Simulation summary

r2SCAN meta-GGA predicts that BaBr4Pb (Pmn2_1, orthorhombic) has a r2SCAN high-frequency relative permittivity of 4.35.

GGA-PBE predicts that spinel MgIn2O4 (Fd-3m) has a volume of 13.2 Å^3/atom.

r2SCAN meta-GGA predicts that BiLuTi (I4/mmm, tetragonal) has a maximum local magnetic moment of 1.51 μ_B, a saturation magnetisation μ_0M_s of 0.00 T, an abs(P(E_F)) of 0.0 % and an energy change from FM to the most stable non-FM ordering of -60 meV per magnetic atom.

As measured, CsAlO2 (Fd-3m) has a volume of 16.60 Å³/atom (diffraction). r2SCAN meta-GGA predicts that caesium aluminate (Cmce, orthorhombic) has a volume of 18.6 Å^3/atom.

r2SCAN meta-GGA gives Ba2CoSbO6 (R-3m) a net magnetization of 0.00 Bohr magnetons per atom.

r2SCAN meta-GGA gives H13P3Si7 (R3, rhombohedral) a calculated energy gap of 4.38 eV.

HSEsol predicts that LiLuO2 (I4_1/amd, tetragonal) has a heat of formation of -3.10 eV atom⁻¹.

HSE06 hybrid DFT gives disodium peroxide (P-62m, hexagonal) a calculated energy gap of 3.98 eV.

HSE06 hybrid DFT predicts that AuCsF3 (I4/mmm, tetragonal) has a calculated energy gap of 1.52 eV.

HSE06 with spin-orbit coupling gives wurtzite zinc telluride a difference between the direct and fundamental band gaps (HSE06+SOC) of 0.00 eV and a decrease in the HSE06 bandgap on including SOC of 0.31 eV.

PBE+D3 predicts that Cl5OPS2 (P1, triclinic) has a net magnetization of 0.00 Bohr magnetons per atom.

r²SCAN+rVV10 predicts that Al3SeS2Cl3 (Pmn21) has a calculated energy gap of 4.08 eV.

AFQMC on cohesion (with the RPA's size correction) predicts that AgCsH2 (Fd-3m, cubic) has a cohesive energy from auxiliary-field quantum Monte Carlo of 2.17 eV atom⁻¹ and a fraction of the cohesive energy due to electron correlation of 46 %.

r2SCAN meta-GGA predicts that CdMnS4Zn2 (P3m1, trigonal) has a net magnetization of 0.00 Bohr magnetons per atom.

In experiments on SrHg2 (Imma), the volume is 26.81 Å³/atom (diffraction). r2SCAN meta-GGA predicts that SrHg2 (Imma) has a volume of 28.4 Å^3/atom.

GGA-PBE predicts that ErPtSn (P-62m) has a heat of formation of -1.08 eV atom⁻¹.

r²SCAN+U predicts that Cu2F12K3Mn2 (P2, monoclinic) has a calculated energy gap of 0.71 eV.

HSEsol gives BaHg2O4Sr (C2/m, monoclinic) a calculated energy gap of 3.91 eV.

When LiBr (Fm-3m) is measured, the density is 3.46 g/cm³ (rock-salt). r²SCAN+U+rVV10 gives rock-salt LiBr (Fm-3m) a density of 3.59 g cm⁻³.

r2SCAN meta-GGA gives Mn2O6Se (C2, monoclinic) a net magnetization of 0.00 Bohr magnetons per atom.

In experiments on Ba2PbO4 (tetragonal, I4/mmm), the band gap is 1.7 eV (powder). HSE06 hybrid DFT gives Ba2PbO4 (P42/ncm) a calculated energy gap of 2.49 eV.

r2SCAN meta-GGA gives Y3Mg2N4Cl (P-3m1) a density of 4.53 g cm⁻³, a signed distance to the hull of all other phases (positive above) of 30 meV/atom and a cohesive energy of the solid of 5.32 eV atom⁻¹.

r2SCAN meta-GGA predicts that CoRhP (P4/nmm) has a density of 8.49 g cm⁻³, a signed distance to the hull of all other phases (positive above) of 52 meV/atom, a cohesive energy of the solid of 5.12 eV atom⁻¹ and a N(E_F) of 0.37 per eV per atom.

r2SCAN meta-GGA predicts that BaI5Na4 (P4/nmm, tetragonal) has a net magnetization of 0.10 Bohr magnetons per atom.

r²SCAN+U gives Cs2CuNiO4 (P4_2/m, tetragonal) a maximum local magnetic moment of 1.80 μ_B, a saturation magnetisation μ_0M_s of 0.25 T and an energy change from FM to the most stable non-FM ordering of 18 meV per magnetic atom.

GGA-PBE gives Rh4ScTa3 (P4/mmm, tetragonal) a heat of formation of -0.52 eV atom⁻¹.

GGA-PBE gives B2O13Ta4 (C2, monoclinic) a volume of 14.7 Å^3/atom.

r2SCAN meta-GGA gives BaIn2Rh3 (P6mm, hexagonal) (NM calculation) a heat of formation of -0.44 eV atom⁻¹.

In experiments on Fe2NaO3 (P-3m1), the volume is 10.42 Å³/atom (diffraction). r²SCAN+U gives Fe2NaO3 (Cm, monoclinic) a volume of 10.5 Å^3/atom.

HSEsol gives AlLiTe4Zn2 (I-4, tetragonal) a calculated min. direct gap of 2.43 eV, a density of 4.95 g cm⁻³ and a signed distance to the hull of all other phases (positive above) of 12 meV/atom.

r2SCAN meta-GGA predicts that Ca2Au9Zn8 (R-3m) has a heat of formation of -0.35 eV atom⁻¹.

r2SCAN meta-GGA gives BaMn2N2 (P-3m1) a heat of formation of -0.57 eV atom⁻¹.